Computed values

According to mBJ, orthorhombic Ti₂LaKO₆ in Amm2 has a me* of 1.31 m_e.
According to HSE06@PBE, trigonal ZrHf₂Se₆ in P3̄m1 (-0.8% equibiaxial strain in (0001)) has a calculated band gap Eg of 0.88 eV.
At the DFT (PBEsol) level, Heusler Ni₂MnGe in Fm3̄m shows a cell length a of 5.715 angstrom, a ρ_calc of 8.716 g/cm3, an average nearest-neighbor distance of 2.475 angstrom, a shortest bond length from Ge to its first coordination sphere of 2.475 angstrom and a maximum first-shell bond length around germanium of 2.475 angstrom. In the lab, it shows a = 5.822 Å (L2_1 Heusler, cubic, 300 K, x-ray diffraction).
According to EAM (force field), orthorhombic Al₃Cu₂Pt in Fmm2 has a minimum optical phonon frequency ω_min at the Γ point (imaginary modes negative) of 63.75 1/cm.
According to r2SCAN+rVV10, trigonal In₄Se₃S in P3m1 has a calculated lowest direct bandgap of 0.787 eV.
At the DFT (PBE) level, CoIrAl2 in P4/mmm shows a magnetic moment of 0.07 Bohr magnetons per atom.
At the rev-vdW-DF2 level, hexagonal Ni₂PBr in P6̄m2 (at the lattice parameters of Cu₂PBr) shows an average nearest-neighbor distance of 2.292 angstrom and a mean first-shell distance ⟨R⟩ for the Ni site of 2.329 angstrom.
According to DFT (PBEsol), Sr6GaN5 in P63/mcm (+1% biaxial strain in the (0001) plane) (remark: doubtful: the gap is so narrow that the bands may be inverted) has a me* of 0.29 m_e.
At the DFT (PBEsol) level, YCo5 in P6/mmm (-2.25% uniaxial strain along [0001]) shows a N(E) within ~0.2 eV of EF of 1.615 states/eV per atom, a spin polarization around the Fermi energy of -73.99 %, a maximum atom-resolved spin moment of 1.469 Bohr magnetons and a uniaxial tensile stress (negative in compression) of -4.931 GPa. As measured, unstrained YCo5 (P6/mmm) has an ordered moment of 1.77 μB (for Co, polarized neutron diffraction).
According to DFT (PBEsol), orthorhombic InOF (indium oxide fluoride) in Fddd (+1.5% equibiaxial strain in (010)) has a calculated band gap Eg of 1.12 eV.
At the PBE+D3(BJ) level, orthorhombic BiCuSCl₂ in Cmcm shows an atomic volume of 21.2 Å³/atom. Measurements on it find a volume of 21.81 Å³/atom (diffraction).
According to rev-vdW-DF2, WMoTe4 in P-3m1 (-1.6% biaxial strain in the (0001) plane) has a calculated band gap Eg of 0.65 eV.
According to PBE+D3(BJ), trigonal Zr₃VSSe₇ in P3m1 has a magnetic moment of 0.09 Bohr magnetons per atom.
According to PET-OMat-S (machine-learned potential), rhombohedral Al₈C₄S₃O in R3m (+1.5% equibiaxial strain in (0001)) has an atomic volume of 15.5 Å³/atom.
According to GFN1-xTB (tight binding), fcc metallic silver has an atomic volume of 18.9 Å³/atom. In experiments on it, the volume is 17.06 Å³/atom (diffraction).
At the optB88-vdW level, Zn7S4Se3 in R3m (-1.2% biaxial strain in the (0001) plane) shows an elastic strain energy of 2.196 meV/atom and a mean in-plane stress σ∥ (positive = tensile) of -1.467 GPa.
At the DFT (PBEsol) level, hexagonal Pt₆Si₂Ge in P6̄ (sheared by +3.6% between the [0001] and [112̄0] axes) shows a N(E) within ~0.2 eV of EF of 0.204 states/eV per atom, an elastic strain energy of 5.268 meV/atom and a shear stress of 3.172 GPa.
According to LAK, HfTaN in Pmn21 (Pmn21 order with 50% unlike pairs) has a calculated band gap Eg of 0.00 eV.
According to DFT-LDA, hexagonal ZrVSe₄ in P6̄m2 (at the lattice parameters of VReSe₄) has a N(E) within ~0.2 eV of EF of 0.628 states/eV per atom, a spin polarization around the Fermi energy of -9.46 % and a maximum atom-resolved spin moment of 0.517 Bohr magnetons.
At the Tersoff (force field) level, monoclinic SiGe in Cm shows an atomic volume of 21.3 Å³/atom.
According to Stillinger-Weber (force field), rhombohedral Hg₇Se₂Te₅ in R3m has a Voigt–Reuss–Hill shear modulus of 15.35 GPa, an E_VRH of 41.32 GPa, a second-order elastic constant C11 of 67.29 GPa, a second-order elastic constant C12 of 34.76 GPa, a second-order elastic constant C13 of 32.06 GPa and a second-order elastic constant C33 of 69.45 GPa.
At the DFT (PBEsol) level, tetragonal SnGeO₄ in P4̄2₁m (sheared by +1.12% between the [100] and [001] axes) shows an elastic strain energy of 0.451 meV/atom and a shear stress of 1.178 GPa.
According to r2SCAN meta-GGA, TaCuAl in Amm2 (at 6 GPa) has a cell length a of 7.949 angstrom, a b-axis length of 4.979 angstrom, a unit-cell parameter c of 8.440 angstrom, a ρ_calc of 10.80 g/cm3, an average nearest-neighbor distance of 2.529 angstrom and a shortest bond length from Ta to its first coordination sphere of 2.819 angstrom.
At the r2SCAN meta-GGA level, tetragonal BiInPt₂Y in P4/nmm shows a N(E) within ~0.2 eV of EF of 0.508 states/eV per atom.